First-principles data

Formula	Symmetry	lab value	Theory	Remark	Atomic volume [Å^3/atom]
hcp Ru	-	volume 13.57 Å³/atom (diffraction)	PBEsol, at 300 K with vibrations, on the crystal relaxed again in that	-	13.4
In4Te3	Pnnm	volume 31.62 Å³/atom (diffraction)	vdW-DF-cx	-	31.4
orthorhombic BeSiN2	-	volume 8.36 Å³/atom (diffraction)	optB88-vdW	-	8.5
K3NaSn3Se8	P4/nbm	-	AM05	-	31.4
Fe4O5	Cmcm	volume 9.94 Å³/atom (diffraction)	r2SCAN+D3	-	9.7
B35 FeGe	-	FeGe (P213): volume 12.89 Å³/atom (diffraction)	DFT-PBEsol	-	13.8
hcp Zr	-	volume 23.28 Å³/atom (diffraction)	r2SCAN+rVV10	-	23.3
B2 ScRu	Pm-3m	volume 16.43 Å³/atom (diffraction)	rev-vdW-DF2	-	16.2
orthorhombic perovskite LaScO3	-	volume 13.31 Å³/atom (diffraction)	DFT-r2SCAN	-	13.3
Rb3Ti3O(PO4)3(P2O7)	Pca21	-	DFT-PBE	-	14.4
Cs2AgF4	Cmce	Cs2AgF4 (I4/mmm): volume 21.27 Å³/atom (diffraction)	DFT-HSE06	-	22.2
RbY(TeO3)2	Pnma	volume 17.90 Å³/atom (298 K, diffraction)	optB86b-vdW	-	17.5
OsTe2	Pa-3	volume 21.81 Å³/atom (diffraction)	rev-vdW-DF2	-	22.4
ThCr2Si2-type LaPd2As2	-	-	AM05	-	18.9
chalcopyrite AgAlTe2	-	volume 29.31 Å³/atom (diffraction)	RPBE	-	32.7
wurtz-kesterite Li2ZnSnSe4	-	volume 24.45 Å³/atom (296 K, diffraction)	AM05	-	24.9
CdI2-type ZrSe2	-	-	HSE06+D3	-	23.8
SnP2S6	R3	-	RPBE	-	31.4
TlBiS2	R-3m	volume 26.59 Å³/atom (295 K, diffraction)	vdW-DF2	-	30.3
BaAl4Se7	Pc	volume 25.32 Å³/atom (93 K, diffraction)	DFT-PBEsol	-	25.9
phenakite-type Li2BeF4	-	volume 10.82 Å³/atom (diffraction)	optB88-vdW	-	10.9
CsCl-type TiCo	-	-	AM05	-	12.6
orthorhombic PdS2	Pbca	volume 18.99 Å³/atom (diffraction)	vdW-DF-cx	-	18.5
thiospinel FeCr2S4	-	volume 17.85 Å³/atom (diffraction)	vdW-DF3-opt2	-	16.8
Li3N	P6/mmm	volume 11.36 Å³/atom (diffraction)	MS2	-	10.6
orthorhombic Sb2Se3	Pnma	volume 27.09 Å³/atom (diffraction)	revPBE	it relaxed far from the starting structure	41.1
chalcopyrite CdGeP2	-	volume 22.15 Å³/atom (diffraction)	OFR2	-	22.2
K3Nb2AsSe11	Cc	volume 27.76 Å³/atom (diffraction)	BEEF-vdW	-	30.3
Ni2ZrSn	Fm-3m	volume 15.38 Å³/atom (diffraction)	B3LYP	-	15.9
cerussite (PbCO3)	-	volume 13.50 Å³/atom (diffraction)	vdW-DF3-opt2	-	13.5
Heusler Co2MnSn	-	volume 13.57 Å³/atom (diffraction)	DFT-PBE	-	13.4
CaSiN2	Pbca	volume 12.11 Å³/atom (150 K, diffraction)	DFT-PBEsol	-	12.0